DFT results

compound  space group  system  functional  remark  result  measured
Mg1 P1 Rb1  #129  -  DD-r2SCANH  -  theoretical smallest direct gap 2.865 eV  -
rhombohedral BiAlO3  #161  -1.2% uniaxial strain along [11-20]  HSE06  -  theoretical smallest direct gap 4.128 eV; energy relative to the unstrained cell 1.104 meV/atom; uniaxial stress, positive in tension -2.476 GPa  -
Bi1 Fe2 O8 Sb1  #71  -  LDA  doubtful: the gap is so narrow that the bands may be crossed or inverted  theoretical smallest direct gap 0.334 eV  -
AlCuS2  R-3m  -  r²SCAN  -  theoretical smallest direct gap 2.316 eV  AlCuS2 (I-42d): band gap = 3.5 eV (optical absorption and thermoreflectance)
C16H11ITe  #1  -  r2SCAN+D4  -  theoretical smallest direct gap 1.035 eV  -
C3H9ClPb  #11  at 4 GPa  TASK  -  theoretical smallest direct gap 5.199 eV  -
Ca1 Hf1 O6 Pb2  #99  -  mBJ  -  theoretical smallest direct gap 2.761 eV  -
zircon scandium vanadate  -  -  HSE06  -  theoretical smallest direct gap 4.244 eV; median energy of the optical transitions 8.588 eV  optical gap = 3.49 eV (77 K, lowest band of the luminescence excitation spectrum)
Ca2 O8 Sn1 Ti2  #12  -  LC-ωPBE  -  theoretical smallest direct gap 10.51 eV  -
B2 Mg1 Se4  #87  on the lattice of MgB2S4  PBEsol  -  theoretical smallest direct gap 1.000 eV  -
As2 Ba3 O1 Zn1  #123  at 0.5 GPa  PBEsol  -  theoretical smallest direct gap 0.278 eV  -
Ag1 Ca1 La1 S2 Se1  #63  -  GW (G0W0@r2SCAN)  -  theoretical smallest direct gap 2.860 eV  -